DFT results

AgSbO2 in Pma2; TM; calculated E_g 1.4 eV
As12LaOs4 in Im-3, P = 9 GPa; DFT (LDA); calculated E_g 0.0 eV; vs experimental value: As12LaOs4 (Im-3) at ambient pressure: band gap = 0 eV (a metal, no gap)
Li4OPb2S5 in Cm, with the lattice vectors of Li4Ge2S5O; RS-DDH+SOC; calculated E_g 1.4 eV
SnSe in P21/m, -1% uniaxial strain along [100]; HISS+SOC; calculated E_g 1.0 eV; vs experimental value: unstrained SnSe (orthorhombic Pnma layered): band gap = 0.94 eV (powder, 300 K, diffuse reflectance)
AgAuGa2Te8 in P-1; DFT-PBEsol; calculated E_g 0.0 eV
Ag2HgSeSiTe3 in P1; hybrid DFT (HSE06); calculated E_g 0.8 eV
Freon 12 in Fdd2; r²SCAN+D3(BJ); calculated E_g 6.2 eV
Mg2CdZnO4 in Pm, -0.8% uniaxial strain along [100]; PBEsol+D3; calculated E_g 1.4 eV
Cu3Zn4 in I4/mmm; WC; calculated E_g 0.0 eV
Bi2Ca2SeSr2 in I4/mmm, P = 4 GPa; ωB97X; calculated E_g 4.7 eV
C10H2F4O2Se in P-1; r²SCAN+D3(BJ); calculated E_g 3.2 eV
Cd2O8Pd2Pt in C2/m, with the lattice vectors of Pd2PtZn2O8; hybrid DFT (HSE06); calculated E_g 2.8 eV
BBaGaO4 in Pnma, with the lattice vectors of PbGaBO4; B3LYP; calculated E_g 5.5 eV
wolfram in Fd-3m, under biaxial strain of +2.25% in the (001) plane, other dimensions fixed; DFT (r2SCAN); calculated E_g 0.0 eV; vs experimental value: unstrained W (phase not stated): band gap = 0 eV (a metal, no gap)
MoNbSi4Ti2 in Pmmm; hybrid DFT (HSE06); calculated E_g 0.0 eV
OII-hafnium(IV) oxide, +2% uniaxial deformation along [010], cell otherwise fixed; LDA (VWN); calculated E_g 3.5 eV; vs experimental value: unstrained HfO2 (phase not stated): band gap = 5.5 eV